| Formula | Space group | Theory | Atomic volume [Å³/atom] | experiment |
|---|---|---|---|---|
| AgBiHg2Ti4O12 | Immm | r²SCAN+rVV10 | 11 | - |
| Li10Ca9La6Mg4Au16Te15 | P4/mmm | r2SCAN | 25 | - |
| CaTi2O4 | Cmcm | r2SCAN | 11 | volume = 10.87 Å³/atom (diffraction) |
| alpha-WO3 | P4/nmm | r²SCAN+rVV10 | 14 | volume = 13.83 Å³/atom (diffraction) |
| CaScAsF2 | P3m1 | HSEsol | 17 | - |
| Sr3Bi2Br2 | P4/nmm | r²SCAN+rVV10 | 35 | - |
| InTi5N4 | P6_3/mmc | r2SCAN | 11 | - |
| NaWO3 | Pm-3m | r2SCAN | 12 | volume = 11.50 Å³/atom (diffraction) |
| K2TaSbO6 | P4/mmm | r2SCAN | 13 | - |
| NiRuBe2 | Fm-3m | r2SCAN | 10 | - |
| SrHg3Ti4O12 | P63/mcm | r2SCAN | 14 | - |
| CsAgSiTe3 | P2_13 | r2SCAN | 39 | - |
| CdGaAlSiAs4 | P222_1 | r²SCANh | 23 | - |
| NiCuBe2 | Fm-3m | r2SCAN | 9 | - |
| ThSiO4 | I4_1/amd | r2SCAN | 13 | volume = 13.45 Å³/atom (diffraction) |
| double perovskite Ba2NiMoO6 | - | r²SCAN+U | 13 | volume = 13.03 Å³/atom (diffraction) |